Compound, Symmetry, System, Functional, Remark, Maximum zone-center phonon frequency (no LO-TO splitting) [1/cm], measured
LuNbO2Se2, P-4m2, -, MACE-MPA-0 (machine-learned potential), without LO-TO splitting, 452, -
LiH, Fm-3m, +3.6% shear strain between [110] and [001], DFT-PBEsol, without LO-TO splitting, 630, unstrained LiH (Fm-3m): highest zone-centre phonon = 592.4 cm⁻¹